Computed values

Calculations on MoO₃ [R3m, no. 160] with HSE06 hybrid DFT yield a calculated direct gap E_g^dir of 4.50 eV and a calculated E_g (with SOC) of 3.28 eV. Measurements on MoO3 (Pnma) find a band gap of 2.9 eV (direct). Measurements on MoO3 (orthorhombic alpha-MoO3, Pnma) find a smallest direct gap of 3.2 eV (nanostructure, diffuse reflectance spectroscopy).
Calculations on half-Heusler ZrCoSb [F4̄3m, no. 216] with r2SCAN meta-GGA yield a calculated direct gap E_g^dir of 1.96 eV.
Calculations on ordered PbAs₀.₂₅P₀.₇₅ [P1̄, no. 2] with HSE06 hybrid DFT yield a calculated direct gap E_g^dir of 1.01 eV.
Calculations on SrGeAs2 [I-42d] with HSE06+D3 yield a calculated direct gap E_g^dir of 1.15 eV, a calculated E_g (with SOC) of 0.57 eV, a mass density of 5.13 g/cm^3 and an energy above the convex hull of competing phases of 80 meV atom⁻¹.
Calculations on Zn₃SiAs₂Se₂ [P4̄m2, no. 115] with HSE06 hybrid DFT yield a calculated direct gap E_g^dir of 1.33 eV and a calculated E_g (with SOC) of 1.22 eV.
Calculations on AgGa₂Si₂As₅ [C2, no. 5] with r2SCAN meta-GGA yield a calculated direct gap E_g^dir of 0.77 eV.
With HSE06 hybrid DFT, we obtain for Be5O4F2 [Amm2] a calculated direct gap E_g^dir of 7.51 eV.
Calculations on MgZnP2S6 [P-31c] with HSE06+D3 yield a calculated direct gap E_g^dir of 3.78 eV, a mass density of 2.97 g/cm^3 and an energy above the convex hull of competing phases of 0 meV atom⁻¹.
With HSE06 hybrid DFT, we obtain for GaGe₈As [Imm2, no. 44] a calculated direct gap E_g^dir of 0.74 eV.
Calculations on Be6SiO8 [Pmn21] with HSE06 hybrid DFT yield a calculated direct gap E_g^dir of 8.49 eV.
Calculations on SrAlGeN₃ [Cc, no. 9] with r2SCAN+rVV10 yield a calculated direct gap E_g^dir of 3.45 eV.
Calculations on sinoite (Si₂ON₂) with HSE06 hybrid DFT yield a calculated direct gap E_g^dir of 6.68 eV.
With HSE06 hybrid DFT, we obtain for Ag2BeSiO4 [Pc] a calculated direct gap E_g^dir of 2.82 eV.
With HSE06 hybrid DFT, we obtain for chalcopyrite ZnGeN₂ a calculated direct gap E_g^dir of 3.00 eV and a calculated E_g (with SOC) of 3.00 eV. Measurements on ZnGeN2 (Pna21) find a band gap of 3.4 eV (vapor-liquid-solid grown, photoluminescence) and a band gap of 3.2 eV (powder, diffuse reflectance at room temperature).
Calculations on ordered MgSe₀.₅S₀.₅ [I4̄2d, no. 122] with HSE06 hybrid DFT yield a calculated direct gap E_g^dir of 3.96 eV and a calculated E_g (with SOC) of 3.88 eV.
Calculations on α-TiNI [Pmmn, no. 59] with HSE06 hybrid DFT yield a calculated direct gap E_g^dir of 0.44 eV and a calculated E_g (with SOC) of 0.37 eV.